Task: estimate the EAM (force field) result for fcc Au.
Answer: volume 17.0 Å³ per atom
Experimentally, it has a volume of 16.96 Å³/atom (diffraction).

Q: What does DFT (PBEsol) give for α-W?
A: The density of states within about 0.2 eV of the Fermi level is 0.450 states/eV per atom, the mean Fermi velocity is 8.213 10⁵ m/s, the shear modulus (Hill average) is 157.8 GPa, the Young's modulus (Hill average) is 407.6 GPa, the elastic constant C11 is 548.6 GPa and the elastic constant C12 is 215.8 GPa.
Measurements on it find a shear modulus of 153 GPa (bcc), a Young's modulus of 400 GPa (bulk), a C11 of 522.39 GPa (cubic, single crystal, 297 K) and a C12 of 205 GPa (bcc).

Task: estimate the DFT (PBEsol) result for TaW2CN2 (P-6m2, hexagonal).
Answer: resistivity times mean free path, ρλ (in the basal plane) 12.01 10⁻¹⁶ Ω m², resistivity times mean free path, ρλ (along c) 12.79 10⁻¹⁶ Ω m², Poisson's ratio (Hill average) 0.236, longitudinal speed of sound in a polycrystal 6.793 km/s, transverse speed of sound in a polycrystal 3.992 km/s and elastic Debye temperature 605.4 K

Q: What does HSE06 hybrid DFT give for antifluorite Na2Se (Fm-3m, cubic)?
A: The calculated smallest direct gap is 3.018 eV.

Task: estimate the DFT (PBEsol) result for MgNiBi (F-43m, cubic) (keeping the MgNiSb lattice).
Answer: magnetic moment 0.00 μB per atom

Task: estimate the GFN1-xTB (tight binding) result for Nb (Im-3m) (-1% uniaxial strain along [110]).
Answer: volume 19.0 Å³ per atom
Experiment gives unstrained Nb (Im-3m) a volume of 18.56 Å³/atom (diffraction).

Q: What does r2SCAN meta-GGA give for Sr2ZnP2 (I4/mmm)?
A: The hole mass (harmonic mean over directions) is 0.451 m_e.

Q: What does DFT (PBEsol) give for NaCl-type BaSe (at 1 GPa)?
A: The lattice constant a is 6.506 Å, the density is 5.217 g/cm³, the mean distance to the nearest neighbour is 3.253 Å, the shortest distance from Se to its first shell of neighbours is 3.253 Å, the longest distance from Se to its first shell of neighbours is 3.253 Å and the change in volume is -2.324 %.
Measurements on BaSe (cubic, Fm-3m) at ambient pressure find a density of 5.02 g/cm³ (298 K). Measurements on BaSe (rocksalt, Fm-3m) at ambient pressure find a = 6.616 Å.

Task: estimate the DFT (PBEsol) result for Cs2AgBiBr6 double perovskite (at 6 GPa) (remark: without LO-TO splitting).
Answer: highest zone-center phonon 230 cm⁻¹
Measurements on Cs2AgBiBr6 (Fm-3m) find a highest zone-centre phonon of 177 cm⁻¹ (by Raman spectroscopy, on a single crystal).

Q: What does DFT (PBEsol) give for BeSO4 (I-4) (+2.4% biaxial strain in the (001) plane)?
A: The strain normal to the (001) plane is -1.307 %.

Task: estimate the DFT (PBEsol) result for HfNbN2 (P-6m2, hexagonal).
Answer: phonon-limited resistivity at 300 K 23.9 μΩ cm

Task: estimate the HSE06 hybrid DFT result for TiBr2 (Fm-3m, cubic).
Answer: magnetic moment 0.67 μB per atom

Q: What does DFT-LDA give for SbAl3As4 (P-43m, cubic)?
A: The density of states within about 0.2 eV of the Fermi level is 0.261 states/eV per atom.

Q: What does PET-MAD-S 1.6 (machine-learned potential) give for ZrTa3C4 (Pmmm, orthorhombic)?
A: The lowest optical phonon at the zone centre (negative if imaginary) is 68.08 cm⁻¹.

Task: estimate the MS2 result for delafossite CuGaO2 (R-3m).
Answer: electron effective mass 0.48 electron masses

Task: estimate the DFT-LDA result for half-Heusler LuPdSb.
Answer: volume 21.5 Å³ per atom